First-principles data

With DFT-PBE, we obtain for TaWTe$_{8}$ [P422] (-1.5% [001] uniaxial strain, lateral dimensions fixed) a mean distance to the closest neighbouring atom of 2.843 angstrom, a smallest first-neighbour distance of tantalum of 2.882 angstrom and a maximum first-shell Ta–neighbour separation r$_{max}$ of 2.882 angstrom.

With DFT (r2SCAN), we obtain for β-LiAl [Fd-3m] (+2% biaxial strain in the (111) plane, other dimensions held) a N(E) within ~0.2 eV of E$_{F}$ of 0.138 states/eV per atom, an elastic strain energy of 5.112 meV per atom and an avg. in-plane stress (+ = tension) of 2.480 GPa.

With BLYP, we obtain for Sm-type Li (+2% [0001] uniaxial strain) a frequency of the lowest Γ-point optical mode (negative values denote imaginary frequencies) of 103.7 1/cm.

Calculations on YAgO$_{3}$ [P6$_{3}$cm] (under 16 GPa) with PET-OMat-S (machine-learned potential) yield a mean atomic volume of 13 Å³ per atom.

Calculations on TaNb$_{2}$N$_{3}$ [R32] with DFT (r2SCAN) yield a formation energy from the elements of -1.4 eV/atom.

Calculations on beta-Ga$_{2}$Se$_{3}$ [Cc] (-1.5% (001) biaxial strain) with PET-MAD-S 1.6 (machine-learned potential) yield a mean atomic volume of 25 Å³ per atom. When unstrained Ga2Se3 (Cc) is measured, the volume is 24.56 Å³/atom (diffraction).

With DFT-PBEsol, we obtain for NaAgTa$_{2}$O$_{6}$ [R3] a formation energy from the elements of -2.4 eV/atom.

With vdW-DF-C09, we obtain for SnWTe$_{4}$ [P2/m] (under 4 GPa) a N(E) within ~0.2 eV of E$_{F}$ of 0.522 states/eV per atom.

With PET-MAD-S 1.6 (machine-learned potential), we obtain for B20 CoSi [P2$_{1}$3] (-1% (001) biaxial strain) a frequency of the lowest Γ-point optical mode (negative values denote imaginary frequencies) of 191.5 1/cm.

With GFN1-xTB (tight binding), we obtain for TiMoS2Se2 [P3m1] (+1.5% biaxial strain in the (0001) plane) (remark: doubtful: it relaxed to a cell whose proportions differ from the given one's by over 8%) a mean atomic volume of 19 Å³ per atom.

With DFT-PBEsol, we obtain for MgPbSe$_{2}$ [R3m] a formation energy from the elements of -0.7 eV/atom.

With DFT-PBEsol, we obtain for W$_{3}$MoSe$_{8}$ [P-6m2] (-1% (0001) biaxial strain) a direction-averaged hole mass m$_{h}$ (harmonic mean) of 0.931 m_0.

Calculations on Sn2SiGeO8 [Cmmm] with SevenNet-0 (machine-learned potential) yield a mean atomic volume of 11 Å³ per atom.

Calculations on Zn2V3CoO8 [Cmc21] with PBE+U yield a mean atomic volume of 11 Å³ per atom.

With HSE06@PBE, we obtain for a sheet of Mo$_{2}$Te$_{3}$S (both in-plane lattice constants changed by +4.8%) a computed min. direct gap of 1.095 eV.

Calculations on a sheet of In$_{4}$Te$_{2}$SeS (uniaxial strain ε$_{xx}$ = -1.5%, x ∥ shortest lattice vector) with DFT-PBE (remark: doubtful) yield an EA of 4.3 eV.

Calculations on TiSi$_{2}$ [Fm-3m] with PET-MAD-S 1.6 (machine-learned potential) yield a mean atomic volume of 17 Å³ per atom. In the lab, TiSi2 (Fddd) shows a volume of 14.14 Å³/atom (diffraction).

With CHGNet 0.3.0 (machine-learned potential), we obtain for ScBP2 [Amm2] a mean atomic volume of 15 Å³ per atom.

Calculations on a sheet of MoWS4 (+6% biaxial strain in its plane) with DFT-PBEsol yield an elastic strain energy of 100.8 meV per atom and an avg. in-plane σ$_{2D}$ (tension > 0) of 8.552 N/m.

Calculations on BaSrTi2O6 [Fm-3m] (+0.5% uniaxial strain along [110]) with DFT (r2SCAN) yield a calculated density of 5.567 g/cm^3, a mean distance to the closest neighbouring atom of 2.143 angstrom, a smallest first-neighbour distance of oxygen of 1.976 angstrom, a maximum first-shell O–neighbour separation r$_{max}$ of 1.983 angstrom and a strain averaged over the two transverse directions of -0.113 %.

With DFT-PBEsol, we obtain for AgCrS$_{2}$ [R-3m] a calculated density of 5.016 g/cm^3, a mean distance to the closest neighbouring atom of 2.345 angstrom, a lattice parameter along the a axis of 3.447 angstrom, a length of lattice vector c of 21.62 angstrom and an average distance from the Ag site to its 2 nearest neighbors of 2.341 angstrom.

With rev-vdW-DF2, we obtain for monoclinic ZrO2 [P21/c] (remark: doubtful) a direction-averaged hole mass m$_{h}$ (harmonic mean) of 2.748 m_0.

Calculations on PbSnO$_{3}$ [Amm2] (+2.25% (010) biaxial strain) with GW (G₀W₀@PBE) yield a computed bandgap of 1.5 eV. When unstrained PbSnO3 (Fd-3m) is measured, the band gap is 2.8 eV (powder, UV-vis diffuse reflectance).

With HSE06@PBE, we obtain for SrPbHf2O6 [Amm2] (-1.6% uniaxial strain along [010]) a computed min. direct gap of 4.666 eV.

Calculations on InGaPSb [Pmm2] ((001) in-plane biaxial strain of +2%, no out-of-plane cell relaxation) with PBE+D3(BJ) yield an elastic strain energy of 7.545 meV per atom and an avg. in-plane stress (+ = tension) of 2.345 GPa.

Calculations on 3R-CuInO$_{2}$ (-1.6% (10-10) biaxial strain) with DFT-PBE yield an out-of-plane strain normal to (10-10) of 1.630 %.

With PET-MAD-S 1.6 (machine-learned potential), we obtain for TiPtSi$_{2}$ [Pmn2$_{1}$] a formation energy from the elements of -0.6 eV/atom.

With DFT (LDA), we obtain for Cd$_{3}$Al$_{2}$SiO$_{8}$ [Cm] a mean atomic volume of 11 Å³ per atom.

With r2SCAN+D4, we obtain for rock-salt LuS a N(E) within ~0.2 eV of E$_{F}$ of 0.395 states/eV per atom and a Fermi velocity averaged over the Fermi surface of 9.780 10⁵ m/s.

With WC, we obtain for a sheet of CoNiO$_{4}$ (uniaxial strain ε$_{xx}$ = -1%, x ∥ shortest lattice vector) an E$_{vac}$ − E$_{F}$ of 7.8 eV.

With SevenNet-0 (machine-learned potential), we obtain for Cd$_{3}$ZnSe$_{2}$Te$_{2}$ [P3m1] a formation energy from the elements of -0.5 eV/atom.

With DFT-PBEsol, we obtain for BaSr$_{3}$Si$_{4}$N$_{8}$ [Cm] (+1.5% (001) biaxial strain) a direction-averaged hole mass m$_{h}$ (harmonic mean) of 0.832 m_0, an elastic strain energy of 4.230 meV per atom and an avg. in-plane stress (+ = tension) of 3.249 GPa.